Calculated properties

DD-r2SCANH with spin-orbit coupling run on tetragonal CsBr2F [P4/mmm, tetragonal] finished: computed E_gap = 4.36 eV
r2SCAN meta-GGA run on monoclinic NaBaScSi2O7 [P2_1/m, monoclinic] finished: mean atomic volume = 13.4 Å³ per atom; vs measured: volume 13.35 Å³/atom (diffraction)
r2SCAN meta-GGA run on anatase TiO2 [I4_1/amd, tetragonal] finished: energy gain upon hole self-trapping = 0.35 eV, self-trapped hole level depth = 1.27 eV
PBE run on Ni Σ5(100) twist with two S finished: E_GB = -0.582 J m⁻², energy of segregation = -1.63 eV per solute, embrittling potency of the solute = 1.68 eV per solute
r2SCAN+rVV10 run on corundum-type Ga2O3, (11-20) facet, against: GaAs finished: semilocal ionization energy = 8.58 eV, semilocal electron affinity χ = E_vac − E_C = 4.99 eV, electron injection barrier from GaAs (non-hybrid DFT) = -0.89 eV, semilocal valence band offset (hole barrier) from GaAs = 3.45 eV, limiting barrier height for carriers from GaAs without a hybrid functional = -0.89 eV; vs measured: Ga2O3 (C2/m): electron affinity 4 eV (approximate)
r2SCAN meta-GGA run on hexagonal ScBe2 [P6/mmm, hexagonal] finished: ΔH_f = -0.05 eV per atom
r2SCAN+rVV10 run on PbTi2SnO6 [P-1], (001) surface finished: E_surf = 0.45 J m⁻²
r2SCAN meta-GGA run on rhombohedral Ca3Y3Pd7 [R3, rhombohedral], H interstitial finished: interstitial hydrogen binding energy = 0.31 eV, V(host + one H atom) − V(host) = 3.5 Å³, change in total magnetization of the cell upon insertion of one H atom = 0.00 Bohr magnetons
HSE06 hybrid DFT run on cubic CaAl2S4 [Fd-3m, cubic] finished: computed direct gap E_g^dir = 3.64 eV; vs measured: CaAl2S4 (Fddd): band gap 4.83 eV (single crystal, 13 K, optical absorption)
PET-MAD, on a structure that it relaxed and DFT didn't run on tetragonal HfSiS [P4/nmm, tetragonal], (001) facet finished: H adsorption energy from a machine-learned potential (structure relaxed with the same potential) = 0.83 eV
r2SCAN meta-GGA run on monoclinic K2Tl10U3O15 [Cm, monoclinic] finished: ΔH_f = -1.93 eV per atom
r2SCAN+rVV10 run on BeW2S7 [C2] finished: density ρ = 3.66 g/cm^3, decomposition energy (negative if stable) = 331 meV/atom, atomisation energy per atom = 4.69 eV per atom